DFT results

CsLiZrF₆ [P312], (0001) plane strained biaxially by +3% by HSE06 hybrid DFT → theoretical smallest direct gap 9.113 eV, hole conductivity effective mass (directional harmonic mean) 2.553 m₀, E(ε) − E(0) 3.982 meV/atom, average in-plane stress (tensile positive) 1.314 GPa
Zn2GaAl [C2/m] by r2SCAN meta-GGA → a-axis lattice constant 9.098 angstrom, b-axis lattice constant 2.815 angstrom, c 4.931 angstrom, ρ 6.096 g/cm3, mean nearest-neighbour (NN) spacing 2.747 angstrom, interaxial angle β in the conventional cell 101.0 degrees
HfFe₄Zr [F4̄3m], in the unit cell of HfFe₄Pd by r2SCAN meta-GGA → net magnetic moment μ 1.14 Bohr magnetons per atom
Cs₄K₂SbP [P6̄m2], +2% uniaxial strain parallel to [0001] by r2SCAN meta-GGA → average electron effective mass 0.20 m₀
TaRu₄Au [F4̄3m] by DFT (PBEsol) (remark: without LO-TO splitting) → highest optical phonon frequency at Γ 353 1/cm
NbI5 [P-1], at 8 GPa by PET-OMat-S+D3(BJ) (machine-learned potential) → V/N 28.9 Å^3/atom; vs experimental value: NbI5 (P-1) at ambient pressure: volume = 37.95 Å³/atom (diffraction)
2H-WSe₂, sheared by +1.12% between the [11̄00] and [112̄0] axes by DFT (PBEsol) → theoretical band gap 0.98 eV; vs experimental value: unstrained WSe2 (2H, P63/mmc): band gap = 1.2 eV
Pb3H4Br2 [P-3m1] by HSE06 hybrid DFT → theoretical smallest direct gap 2.933 eV, isotropic shear modulus μ (Hill approximation) 5.42 GPa, Hill-averaged Young's modulus 13.74 GPa, elastic stiffness coefficient c11 38.90 GPa, elastic stiffness coefficient c12 14.18 GPa, elastic stiffness coefficient c13 2.89 GPa
CsSbF₄ [C2] by DFT (PBEsol) → formation enthalpy -2.55 eV per atom
Pd5Au [C2/m] by EAM (force field) (remark: without LO-TO splitting) → highest optical phonon frequency at Γ 200 1/cm
U2Nb [P6/mmm] by WC → density of states within about 0.2 eV of the Fermi energy 1.611 states/eV per atom, Fermi velocity averaged over the Fermi surface 2.257 10⁵ m/s
SrCaNI [P6₃mc] by r2SCAN+D3(BJ) → relative energy vs. the R3̄m polymorph -1.59 meV/atom
HfTa₃Cr₄ [P4/mmm] by BLYP (remark: doubtful: it includes the strain energy of another functional's geometry) → formation enthalpy 0.07 eV per atom
CSe₂ [P4₂/mnm], optimized at 3 GPa from an initial P42/mnm cell by rVV10 → V/N 23.9 Å^3/atom
VAu6Li [P4/mmm] by DFT (PBEsol) → net magnetic moment μ 0.00 Bohr magnetons per atom
ScNbO₄ [P4̄m2] by MGGAC → theoretical smallest direct gap 2.695 eV; vs experimental value: ScNbO4 (P2/c): optical gap = 4.8 eV (from a fit with excitons, not a Tauc plot, at room temperature, by diffuse reflectance, on a powder)
Co₄PdCu [P6̄], +1.6% uniaxial strain parallel to [112̄0] by WC → theoretical band gap 0.00 eV
NbV₄Co [F4̄3m] by optPBE-vdW → V/N 14.2 Å^3/atom
Pb5SnS3Te3 [P3m1], +2.4% uniaxial strain along [0001], other dimensions held by GLLB-SC → average electron effective mass 0.20 m₀
Mg₂ZrAu₂Ga₂ [R3̄m] by SCAN+rVV10 → formation enthalpy -0.69 eV per atom
NiPd₂Fe [P4/mmm], (001) plane strained biaxially by -1% by r2SCAN meta-GGA → net magnetic moment μ 1.20 Bohr magnetons per atom
RuZrTaN₂ [R3m] by DFT (PBEsol) → V/N 12.1 Å^3/atom
MnAu2Ag6 [P-1], +1% uniaxial strain along [100] by HSE06 hybrid DFT → density of states within about 0.2 eV of the Fermi energy 0.252 states/eV per atom, electron spin polarization in an energy window around EF -7.39 %, maximum local spin moment 4.556 μ_B
CdGaBiSe [R3m] by PET-OMat-S (machine-learned potential) → elastic stiffness coefficient c44 14.89 GPa, ν_VRH 0.299, longitudinal wave velocity of the polycrystalline aggregate 3.148 km/s, polycrystalline transverse sound velocity 1.685 km/s, elastic Debye temperature θD 176.5 K
C₁₀H₆Te₂ [P1̄], (001) plane strained biaxially by -3.6% by HSE06+D3 → theoretical smallest direct gap 2.787 eV
Cr₃Rh₁₃ [Amm2], pressurized to 4 GPa by r2SCAN meta-GGA (remark: doubtful) → density of states within about 0.4 eV of the Fermi energy 1.077 states/eV per atom, electron spin polarization in an energy window around EF 14.21 %, maximum local spin moment 2.726 μ_B
C20H17N3O3 [P1], at 1 GPa by HSE06+D3(BJ) (remark: doubtful: the cell isn't fully relaxed) → theoretical smallest direct gap 4.243 eV
NiPt [Pmma], pressurized to 3 GPa by DFT (PBEsol) → net magnetic moment μ 0.49 Bohr magnetons per atom; vs experimental value: Ni0.5Pt0.5 (alloy, Fm-3m) at ambient pressure: saturation moment per atom = 0.22 μB (average moment per atom)
MgNbRh₂ [Fm3̄m], in the unit cell of MgNbFe₂ by DFT (PBEsol) → theoretical band gap 0.00 eV
Y₂BiO₂ [I4/mmm] by DFT (PBEsol) → V/N 19.7 Å^3/atom
Cu₆SnWS₈ [F4̄3m] by DFT (PBEsol) → average electron effective mass 0.14 m₀
beta-KrF₂ [P4₂/mnm], pressurized to 4 GPa by DFT-LDA → theoretical smallest direct gap 3.066 eV